* In2GaAlAs4 [R3m], neutral In vacancy (site 1 of 2), 32-atom cell, from the pure elements: DFT (LDA) (remark: doubtful: it includes the strain energy of another functional's geometry) ΔEf 3.23 eV
* low quartz (SiO2): DFT-HSE06 calculated minimum vertical band gap 8.001 eV [measured: SiO2 (P42/mnm): optical gap 8.75 eV (single crystal, 290 K, optical absorption threshold)]
* BiSn, (100) thin film, ~9 Å thick, outermost Sn replaced by Ge: DFT-r2SCAN workfunction 4.33 eV
* monoclinic Pt2SnSe6 [C2/m, #12], isolated sheet, number of layers: 2: rev-vdW-DF2 ionization potential (IP) 5.47 eV
* TaMo3S6Se2 [Pm]: PBE+D3(BJ) unit-cell parameter a 5.580 Å, b 3.223 Å, lattice parameter c 12.16 Å
* NbMoS2Se2 [P3m1], neutral Nb vacancy, 24-atom cell, from the pure elements: PET-OMat-S (machine-learned potential) (remark: doubtful: it includes the strain energy of another functional's geometry) ΔEf 4.39 eV
* Mg4ZnO5 [R-3m]: DFT-PBE unit-cell parameter a 3.018 Å, lattice parameter c 36.91 Å
* orthorhombic AlTi [Amm2, #38]: EAM (force field) (remark: doubtful: it relaxed to a cell whose proportions differ from the given one's by over 8%) enthalpy of mixing ΔH_mix with respect to pure P63/mmc titanium and P63/mmc aluminum -355.1 meV per atom
* orthorhombic CsI3 [Pnma, #62]: DFT-PBE enthalpy of formation -1.00 eV per atom [measured: formation enthalpy -361 kJ/mol (orthorhombic)]
* Pd2Rh, (0001) thin film, ~14 Å thick ({111} of the parent cubic lattice), outermost Pd replaced by Ni: DFT-PBE DOS near EF (about ±0.2 eV) 1.898 states/eV per atom, degree of spin polarisation around EF -32.92 %, highest spin magnetic moment among all atomic sites 0.948 μB
* trigonal ordered In0.5Ga0.5S [P3m1, #156]: DFT-HSE06 calculated minimum vertical band gap 1.866 eV
* Hf3S5Te, sheet: DFT (LDA) (remark: doubtful) EA 5.18 eV
* CdZnCl4 [C2/m], sheet, 1 layer: PET-OMAD-S+D3(BJ) (machine-learned potential) enthalpy of formation -1.10 eV per atom
* Nb4C2PS [P-6m2], (11-20) surface, 8.3 Å film: DFT-PBE average distance from each atom to its closest neighbor 2.245 Å, separation of the film's two opposite outermost atomic planes 7.277 Å, shortest nearest-neighbor distance 2.114 Å
* cubic KBH4 [F-43m], (110) surface, 11.9 Å film: DFT (LDA) specific surface energy 0.36 J m⁻²
* tetragonal CuNaSe [P4/nmm, #129], (1 0 0) face, 10.1 Å thin film: DFT-r2SCAN ionization potential (IP) 3.59 eV
* rhombohedral InTe [R3m, #160], isolated sheet, 1-layer slab: DFT-r2SCAN harmonic mean of the directional hole effective masses 3.077 m0
* rhombohedral LuKF4 [R-3m, #166], (11-20) face, 7.8 Å thin film: DFT-HSE06 EA 1.04 eV
* rhombohedral ordered PbSe0.5Te0.5 [R-3m, #166], (11-20) face, 4.5 Å thin film: DFT-HSE06 EA 3.32 eV
* rhombohedral Sn2ZnCdO6 [R3, #146], neutral Zn_Cd, supercell of 40 atoms: DFT-PBE mean outward NN displacement Δr around the defect -0.093 Å, maximum displacement of a host atom from its unrelaxed position 0.149 Å
* tetragonal ZrHfGe2O8 [I-4, #82], neutral Va_Ge (site 1 of 2), supercell of 24 atoms: DFT-PBE mean outward NN displacement Δr around the defect 0.181 Å, maximum displacement of a host atom from its unrelaxed position 0.194 Å
* orthorhombic ordered Ga0.5Al0.5Sb [Pmc21, #26], (0 1 0) face, 22.5 Å thin film: DFT-PBE calculated band gap 0.63 eV
* orthorhombic ordered Sn0.125Si0.375Ge0.5 [Amm2, #38], -2% biaxial strain in the (001) plane: DFT (LDA) calculated energy separation between the highest filled and lowest empty states 0.122 eV
* tetragonal InScYN3 [I4mm, #107], (1 1 0) face, 9.4 Å thin film: DFT-PBEsol specific surface energy 0.97 J m⁻²
* triclinic VTiP4O14 [P1, #1], neutral vanadium on the P site (site 2 of 4), supercell of 40 atoms: DFT-PBE mean outward NN displacement Δr around the defect 0.158 Å, maximum displacement of a host atom from its unrelaxed position 0.231 Å
* rutile GeO2, F_O, substitution level 1/16: SevenNet-l3i5 (machine-learned potential) ΔE_sub -0.04 eV
* rhombohedral ordered ZnSe0.8Te0.2 [R3m, #160], Al_Zn (site 4 of 5), doped with 6.67% aluminum: DFT (LDA) unit-cell parameter a 4.040 Å, lattice parameter c 49.16 Å, mean distance between the dopant and its 4 nearest neighbours 2.434 Å, volume change per atom 1.585 %
* cubic TaYBa2O6 [Fm-3m, #225]: DFT-r2SCAN calculated band gap 3.92 eV [measured: band gap 4.6 eV (powder, diffuse reflectance)]
* HgZnSeS [R3m]: r2SCAN+D3(BJ) volume 23.8 A^3/atom
* zinc-blende BeSe [F-43m]: HSE06@PBE calculated band gap 3.44 eV [measured: band gap 4.3 eV (adamantine, 300 K)]
* mohite (SnCu2S3), (0 1 0) face, 5.7 Å thin film: r2SCAN+rVV10 (remark: doubtful: it includes the strain energy of another functional's geometry) specific surface energy 0.64 J m⁻²
* rock-salt KI, (0 0 1) face, 10.5 Å thin film: DFT-PBE ionization potential (IP) 5.70 eV [measured: KI (Fm-3m): ionisation energy 7.3 eV (photoemission threshold)]